PbHgS2 in R3m by GLLB-SC => calculated energy gap 1.49 eV
ZrWSe4 in P2/m by optB88-vdW => calculated energy gap 0.00 eV
β-NbNO, +3% axial strain in the [001] direction by DFT-PBE => calculated energy gap 1.62 eV; vs experiment: NbNO (P21/c): band gap 2.1 eV (film)
ZrO2 in I4/m by PBE0@PBE => calculated energy gap 6.55 eV; vs experiment: ZrO2 (P21/c): band gap 5.5 eV
normal spinel MgAl2O4, biaxially strained by -0.5% in the (001) plane by HSE06@PBE => calculated energy gap 7.11 eV
Sn4SSe5Te2 in P3m1 by DFT-r2SCAN => calculated energy gap 0.00 eV
Cr2I2ClBr3, nanosheet, both in-plane lattice constants changed by -0.5% by DFT-HSE06 => calculated energy gap 2.59 eV
Zn3Ge2 in P4/mbm, on the lattice of Hf3Ge2 by DFT-PBE => calculated energy gap 0.00 eV
ordered Ba0.5Sr0.5F2 in P4/mmm, biaxially strained by +1% in the (100) plane by PBE+D3(BJ) => calculated energy gap 6.41 eV
Co4InAlB4 in Cmmm by LAK => calculated energy gap 0.00 eV
Li2CaSiO4 in I-42m by HSE06@PBE => calculated energy gap 7.25 eV
rutile MgF2 in P42/mnm by DFT-HSE06 => calculated energy gap 9.15 eV; vs experiment: band gap 12.0 eV